Formula; Symmetry; System; Functional; Average volume per atom [Å³ per atom]; experiment
antipovite (Cu5O2(PO4)2); -; -; r2SCAN+U; 11.4; volume 11.35 Å³/atom (diffraction)
ZrTa2N; P4/nmm, No. 129; -; r²SCAN; 15.4; -
Hf2Co; Fd-3m, No. 227; -; r²SCAN; 17.8; -
Sb2(SeO3)2(SeO4); C2/c, No. 15; -; HSE06; 17.4; -
Zn2GeS4; Pmn21; -; r²SCAN; 21.2; -
Pt2V8O15; C2/c, No. 15; -; r²SCAN; 10.5; -
LaTi2Pd2; C2/m, No. 12; -; r²SCAN; 21.0; -
β-carborundum; -; -; r²SCAN; 10.3; volume 10.35 Å³/atom (diffraction)
Sr2VO(AsO4)2; Cc, No. 9; -; HSE06; 13.1; -
AcSb; Fm-3m, No. 225; -; r2SCAN+rVV10; 38.8; -
YZr4N4; C2/m, No. 12; -; r²SCAN; 14.0; -
perovskite calcium metastannate; -; -; r²SCAN; 12.4; volume 12.42 Å³/atom (diffraction)
K6MnTe4; P63mc; -; r²SCAN; 39.9; volume 39.30 Å³/atom (diffraction)
LaNiSn3; Cmmm, No. 65; -; r2SCAN+rVV10; 24.0; -
MnFeAl2; P4/mmm, No. 123; -; r²SCAN; 13.4; -
SrSnS3; Pnma; -; HSE06+D3; 21.6; -
RhPdSb; P2_1/m, No. 11; without spin polarization; r²SCAN; 17.4; -
Ba2MnO3; C2/c; -; r²SCAN; 17.4; Ba2MnO3 (Cc): volume 17.88 Å³/atom (diffraction)
ordered Ba1.5Sr1.5BiN; P6_3/mmc, No. 194; -; HSE06; 31.2; -
(SOF3)(PF6); Pnma; -; HSE06+D3; 13.2; -
Ba(OCN)I; Pnma, No. 62; -; r²SCAN; 23.9; volume 23.53 Å³/atom (298 K, diffraction)
ZrCrMn; Pm, No. 6; -; r²SCAN; 16.6; -
TiGeO3; R-3, No. 148; -; r2SCAN+U+rVV10; 13.8; -
zinc orthosilicate; I-42d, No. 122; -; r²SCAN; 11.3; Zn2SiO4 (R-3): volume 12.42 Å³/atom (diffraction)